First-principles data

- Co, (0001) thin film, around 12 angstroms thick, outermost cobalt swapped out for iridium: GGA-PBEsol net magnetic moment μ 1.2 Bohr magnetons per atom
- D022 VPt3 [I4/mmm], (100) facet, 7.7 Å slab: GGA-PBE net magnetic moment μ 0.2 Bohr magnetons per atom
- iron nickel boride (FeNiB2) [Amm2], (010) facet, 5.7 Å slab: GGA-PBEsol net magnetic moment μ 0.2 Bohr magnetons per atom
- Fe2CoNi [Pmmm], (110) surface, 6.2 Å film: GGA-PBE net magnetic moment μ 2.0 Bohr magnetons per atom
- Fe6Ni2AsP3 [Pm]: GGA-PBEsol net magnetic moment μ 0.6 Bohr magnetons per atom
- intermetallic MnFe2Co [Imm2], (010) facet, 6.0 Å slab: GGA-PBE net magnetic moment μ 2.5 Bohr magnetons per atom
- NiO [Fm-3m], (110) surface, 4.5 Å film: GGA-PBE (remark: not the ground state; doubtful) net magnetic moment μ 0.1 Bohr magnetons per atom
- chromium niobium oxide (CrNbO4) [I-4m2], (100) facet, 5.8 Å slab: r²SCAN net magnetic moment μ 0.5 Bohr magnetons per atom
- intermetallic NiFe [R-3m], (11-20) facet, 4.9 Å slab: GGA-PBEsol net magnetic moment μ 1.7 Bohr magnetons per atom
- Fe [Fm-3m], (001) facet, 7.3 Å slab: GGA-PBEsol net magnetic moment μ 1.5 Bohr magnetons per atom
- nickel arsenide (NiAs), (11-20) thin film, around 7 angstroms thick, outermost nickel swapped out for chromium: GGA-PBEsol net magnetic moment μ 0.3 Bohr magnetons per atom
- intermetallic CoAl [P63/mmc]: GGA-PBE net magnetic moment μ 0.3 Bohr magnetons per atom
- iron silicide (Fe2Si) [P-3m1], (10-10) facet, 10.2 Å slab: GGA-PBE net magnetic moment μ 1.0 Bohr magnetons per atom
- intermetallic K4PtNi [R-3m], (11-20) facet, 5.3 Å slab: GGA-PBEsol (remark: doubtful: the smearing may have much effect on the result) net magnetic moment μ 0.0 Bohr magnetons per atom
- cesium silver titanium fluoride (Cs2AgTiF6) [Fm-3m]: RPBE net magnetic moment μ 0.1 Bohr magnetons per atom
- sodium lithium nickel oxide (Na2LiNi3O6) [P-1]: r²SCAN net magnetic moment μ 0.2 Bohr magnetons per atom
- intermetallic Rh2CoNiTi4 [P4/mmm]: GGA-PBEsol net magnetic moment μ 0.1 Bohr magnetons per atom
- cesium cobalt nickel chloride (Cs2CoNiCl6) [P-3m1]: optB88-vdW net magnetic moment μ 0.5 Bohr magnetons per atom
- CsCl-type CoFe: r²SCAN net magnetic moment μ 2.4 Bohr magnetons per atom [experiment: saturation moment per atom 2.35 μB (CsCl type (B2), atomically ordered)]
- FeCo2 [P-6m2], (11-20) surface, 6.1 Å film: GGA-PBEsol net magnetic moment μ 2.0 Bohr magnetons per atom
- intermetallic PtNiCu2 [C2/m], (010) facet, 7.9 Å slab: GGA-PBEsol net magnetic moment μ 0.1 Bohr magnetons per atom
- Fe8SeSTe6 [Amm2]: GGA-PBE net magnetic moment μ 0.9 Bohr magnetons per atom
- CoSO [P3m1]: PBE+U net magnetic moment μ 0.3 Bohr magnetons per atom
- intermetallic La2MnGa6, (111) thin film, ~10 Å thick, indexed on the ordered crystal's axes: GGA-PBEsol net magnetic moment μ 0.2 Bohr magnetons per atom
- HFeSe2 [Pnnm]: GGA-PBE net magnetic moment μ 0.2 Bohr magnetons per atom
- vanadium tin sulfide (VSnS4) [P2/m], 2D form, number of layers: 2: LDA net magnetic moment μ 0.1 Bohr magnetons per atom
- intermetallic CoPtNiAl3 [C2/m], (110) facet, 4.9 Å slab: GGA-PBE net magnetic moment μ 0.0 Bohr magnetons per atom
- barium iron oxide (BaFeO3) [Pm-3m]: r²SCAN net magnetic moment μ 0.8 Bohr magnetons per atom [experiment: saturation moment per atom 0.7 μB (cubic perovskite, powder, in a saturating field, magnetisation)]
- GeCrTe3, 2D form: SCAN net magnetic moment μ 0.6 Bohr magnetons per atom
- Heusler MnNi2Ge [Fm-3m], (110) surface, 6.1 Å film: GGA-PBEsol net magnetic moment μ 1.1 Bohr magnetons per atom
- pyrochroite H2MnO2 [P-3m1], 2D form, number of layers: 3: LDA (remark: not the ground state) net magnetic moment μ 1.0 Bohr magnetons per atom
- intermetallic Fe3Ni4 [C2/m]: GGA-PBE net magnetic moment μ 1.5 Bohr magnetons per atom